| compound | symmetry | system | theory | remark | calculated width of the largest electronic gap close to E<sub>F</sub> [eV] | calculated energy gap between occupied and unoccupied states [eV] | lab value |
|---|---|---|---|---|---|---|---|
| ordered Sn<sub>0.5</sub>Ge<sub>0.0625</sub>Si<sub>0.4375</sub> | P-4, tetragonal | In<sub>Sn</sub> center (site 2 of 4), 1/16 substitution | hybrid DFT (HSE06) | - | 0.293 | 0.000 | - |
| HgSe | Pnma | neutral Hg interstitial, 32-atom cell | PBE0 | doubtful: the step to a band edge, which was taken from another method's bands, may not hold here | 1.208 | 1.208 | undoped HgSe (F-43m): band gap = 0.0 eV (zero-gap material) |
| ordered In<sub>0.25</sub>Al<sub>0.75</sub>P<sub>0.25</sub>As<sub>0.75</sub> | Pm, monoclinic | neutral V<sub>As</sub> center (site 1 of 6), 32-atom host supercell | hybrid DFT (HSE06) | - | 0.828 | 0.000 | - |
| lutetium disilicate | P2<sub>1</sub>/c, monoclinic | - | r2SCAN+D3(BJ)-ATM | - | 5.474 | 5.474 | Lu2Si2O7 (C2/m): optical gap = 7.15 eV (10 K, exciton peak in synchrotron VUV luminescence excitation) |